DFT results

When Ge4TeSe3 [R3m] is calculated with G0W0 with spin-orbit coupling, the calculated VBM–CBM gap is 0.31 eV.

We ran HSE06 hybrid DFT on CsPrTeBr2 [Pnma] (remark: 4f levels left out) and found that its calculated VBM–CBM gap is 2.69 eV.

We ran r2SCAN meta-GGA on cubic IrBi₂ [Pa3̄, cubic] and found that its calculated VBM–CBM gap is 0.00 eV. Experiment gives IrBi2 (phase not stated) a band gap of 0 eV (a metal, no gap).

When vanadium sulfide (VS) [#13] is calculated with HSE06 hybrid DFT, the calculated VBM–CBM gap is 2.38 eV.

When Ru$_{4}$TiSr$_{2}$Ba$_{4}$CsO$_{18}$ [#164] is calculated with HSE06 hybrid DFT, the calculated VBM–CBM gap is 0.00 eV.

We ran r²SCAN+rVV10 on Ta$_{3}$RhBa$_{3}$Rb$_{2}$O$_{13}$ [#63] and found that its calculated VBM–CBM gap is 1.35 eV.

We ran r²SCANh on SrGeP2 [P41212] and found that its calculated VBM–CBM gap is 1.71 eV.

We ran HSE06 hybrid DFT on GeSb$_{2}$O$_{6}$ [#149] and found that its calculated VBM–CBM gap is 2.79 eV.

When bismuth tin vanadium oxide (BiSn$_{4}$V$_{15}$O$_{48}$) [#1] is calculated with HSE06 hybrid DFT, the calculated VBM–CBM gap is 3.09 eV.

We ran HSE06 hybrid DFT on Li2V7Si4S16 [P1] and found that its calculated VBM–CBM gap is 2.64 eV.

We ran G0W0 with spin-orbit coupling on Al$_{2}$CdGeAs$_{4}$ [#121] and found that its calculated VBM–CBM gap is 1.81 eV.

We ran DD-RSH-CAM on alpha-MgSO$_{4}$ and found that its calculated VBM–CBM gap is 10.70 eV.

When Al4B6O15 [R3] is calculated with HSE06 hybrid DFT, the calculated VBM–CBM gap is 7.38 eV.

When α-quartz GeO$_{2}$ is calculated with HSE06 hybrid DFT, the calculated VBM–CBM gap is 5.37 eV. Experimentally, it has a band gap of 6.6 eV (hexagonal, quartz type).

When Rb$_{2}$NO$_{2}$Br [#26] is calculated with HSE06+D3, the calculated VBM–CBM gap is 4.42 eV.

When sodium lithium antimonide (Na$_{2}$LiSb) [#194] is calculated with HSE06 hybrid DFT, the calculated VBM–CBM gap is 1.36 eV.

We ran r²SCAN+U on nickel cobalt oxide (Ni$_{9}$Co$_{2}$O$_{12}$) [#12] and found that its calculated VBM–CBM gap is 2.59 eV.

We ran HSE06 hybrid DFT on In$_{2}$TeSe [#160] and found that its calculated VBM–CBM gap is 0.80 eV.

When VAg$_{2}$CsSe$_{3}$S [#40] is calculated with G0W0 with spin-orbit coupling, the calculated VBM–CBM gap is 1.93 eV.

We ran r²SCAN+rVV10 on MgO [Fm-3m] and found that its calculated VBM–CBM gap is 5.71 eV. When it is measured, the band gap is 7.8 eV (rock-salt, approximate).

We ran HSE06 hybrid DFT on InP3N6 [I-42d] and found that its calculated VBM–CBM gap is 4.53 eV.

When TaCu$_{15}$Gd$_{7}$LiO$_{32}$ [#1] is calculated with r²SCAN+U, the calculated VBM–CBM gap is 0.30 eV.

When Rh2O3(II)-type In$_{2}$O$_{3}$ is calculated with HSE06 hybrid DFT, the calculated VBM–CBM gap is 2.54 eV. In the lab, In2O3 (Ia-3) shows a band gap of 2.8 eV (indirect).

We ran HSE06 hybrid DFT on α-PbO2-type SnO2 [Pbcn] and found that its calculated VBM–CBM gap is 3.21 eV. Experiment gives SnO2 (Pbcn) a band gap of 3.74 eV (film, optical transmission).

When WB$_{6}$O$_{12}$ [#148] is calculated with HSE06 hybrid DFT, the calculated VBM–CBM gap is 4.93 eV.

When BaSrO$_{4}$ [#12] is calculated with HSE06 hybrid DFT, the calculated VBM–CBM gap is 4.08 eV.

We ran r²SCAN+rVV10 on PdCs$_{4}$Te$_{2}$Br$_{2}$ [#65] and found that its calculated VBM–CBM gap is 0.88 eV.

When tantalum vanadium oxide (TaVO$_{5}$) [#62] is calculated with HSE06 hybrid DFT, the calculated VBM–CBM gap is 3.56 eV.

When GaInLi$_{2}$Si$_{2}$Te$_{2}$Se$_{6}$ [#1] is calculated with HSE06 hybrid DFT, the calculated VBM–CBM gap is 2.99 eV.

When KLiAgSbSe4 [I-4] is calculated with HSE06 hybrid DFT, the calculated VBM–CBM gap is 1.56 eV.

When Si$_{7}$B$_{5}$C$_{7}$ [#8] is calculated with DD-r²SCANH, the calculated VBM–CBM gap is 3.33 eV.

When gadolinium tin tantalum oxide (GdSn$_{22}$TaO$_{48}$) [#35] is calculated with r²SCANh, the calculated VBM–CBM gap is 2.98 eV.